Bi3 Sb1 Te6 (space group R3m), biaxially strained by +1% in the (001) plane, cell otherwise fixed; PBE+D3; calculated smallest direct gap 0.174 eV
Zn4S3Se (space group Pm); LDA; calculated smallest direct gap 1.637 eV
Al2 La1 O6 Sc1 (space group R32); SCAN; calculated smallest direct gap 4.267 eV
Ga1 In1 O3 (space group R32), biaxially strained by -2.25% in the (10-10) plane, cell otherwise fixed; HSE06@PBE; calculated smallest direct gap 3.382 eV; vs experiment: unstrained Ga1 In1 O3 (β-Ga2O3 type, C2/m): band gap = 3.3 eV (approximate)
Ba3 S2 Se1 (space group P-6m2); GW (G₀W₀@PBE); calculated smallest direct gap 3.462 eV
chalcopyrite CuBS₂; PBE; calculated smallest direct gap 1.754 eV; vs experiment: band gap = 3.61 eV (powder, UV-Vis diffuse reflectance)
Al2 N4 Sc1 Y1 (space group Cmmm); r2SCAN; calculated smallest direct gap 1.290 eV
cubic gallium monoarsenide; GW (G₀W₀@PBE); calculated smallest direct gap 1.313 eV; vs experiment: band gap = 1.42 eV (300 K, bulk)
Hf2 La1 O7 Y1 (space group Imma), biaxial ε∥ = +0.5%, (100) plane; PBE0@PBE; calculated smallest direct gap 6.226 eV
N2 Pb1 Si1 (space group P3m1), biaxially strained by +1% in the (0001) plane, cell otherwise fixed; LDA; calculated smallest direct gap 1.206 eV
alpha-quartz SiO2 (space group P3221), +2.25% uniaxial strain along [0001]; PBE+D3(BJ); calculated smallest direct gap 6.068 eV; vs experiment: unstrained SiO2 (P42/mnm): optical gap = 8.75 eV (single crystal, 290 K, optical absorption threshold)
WMoSe4 (space group P-6m2); rev-vdW-DF2; calculated smallest direct gap 1.259 eV; vs experiment: WMoSe4 (alloy, P63/mmc): smallest direct gap = 1.6 eV (80 K, reflectance)
As4 Cd1 Mg4 Zn1 (space group Pm), biaxial ε∥ = -1.5%, (100) plane; PBE; calculated smallest direct gap 0.457 eV
wurtzite MgO (space group P63mc); HSE06; calculated smallest direct gap 5.006 eV; vs experiment: MgO (rock-salt, Fm-3m): band gap = 7.8 eV (approximate)
Mg1 O2 Zn1 (space group R-3m); r²SCAN+D4; calculated smallest direct gap 3.674 eV; vs experiment: Mg1 O2 Zn1 (alloy, P63mc): band gap = 4.5 eV (film)
hexagonal boron nitride, under uniaxial strain of +3% in the [0001] direction, other dimensions fixed; GW (G₀W₀@PBE); calculated smallest direct gap 5.356 eV; vs experiment: BN (hexagonal (layered), P63/mmc): smallest direct gap = 6.42 eV (film, 300 K, photocurrent excitation spectroscopy)
CsCl-type caesium bromide; r2SCAN; calculated smallest direct gap 5.288 eV; vs experiment: band gap = 7.3 eV
potassium iodide (space group P6₃/mmc), at 3 gigapascals; HSE06@PBE; calculated smallest direct gap 5.044 eV; vs experiment: KI (rocksalt, Fm-3m) at ambient pressure: band gap = 6.3 eV (80 K, direct, Γ15(3/2)-Γ1 interband threshold, optical absorption)
Cd1 S2 Se2 Sn3 (space group R-3m), biaxially strained by +1% in the (0001) plane, cell otherwise fixed; SCAN (remark: doubtful: the gap is so narrow that the bands may be crossed or inverted); calculated smallest direct gap 0.141 eV
4H-SiC (space group P63mc), +1.5% biaxial strain in the (0001) plane, other dimensions held; GFN1-xTB (tight binding); calculated smallest direct gap 3.127 eV; vs experiment: unstrained SiC (3C, F-43m): smallest direct gap = 6.0 eV (298 K)
Na2 O2 Pt1 (space group Immm), ε_[001] = +1.5%, uniaxial; HSE06; calculated smallest direct gap 3.306 eV
Al1 In1 Se1 Te1 (space group P3m1); HSE06@PBE; calculated smallest direct gap 0.995 eV
Mo1 Se1 Te1, isolated sheet; HSE06@PBE; calculated smallest direct gap 1.885 eV
anatase TiO2 (space group I41/amd), -2% biaxial strain in the (110) plane; HSE06; calculated smallest direct gap 3.833 eV; vs experiment: unstrained TiO2 (anatase, I41/amd): smallest direct gap = 3.5 eV
disodium telluride (space group Pnma); HSE06; calculated smallest direct gap 2.351 eV
Al1 Ga1 In1 N3 (space group Cm); PBEsol; calculated smallest direct gap 1.163 eV
InGaS2 (space group P-6m2), +2.25% biaxial strain in the (0001) plane; LDA; calculated smallest direct gap 0.515 eV
wurtzite beryllium monoxide (space group P6₃mc), ε_[0001] = -1.6%, uniaxial; HSE06@PBE; calculated smallest direct gap 9.550 eV; vs experiment: unstrained BeO (P63mc): band gap = 10.6 eV
Cd4 Mg3 Te8 Zn1 (space group I-4m2), at 1.5 gigapascals; mBJ; calculated smallest direct gap 2.413 eV
Al2 B1 In1 P4 (space group Pm), lattice fixed to that of InBAl₂As₄; PBE0; calculated smallest direct gap 2.330 eV
S1 Se1 Zn2 (space group P3m1); PBE; calculated smallest direct gap 1.407 eV
As1 In2 P1 (space group Pm); r2SCAN; calculated smallest direct gap 0.480 eV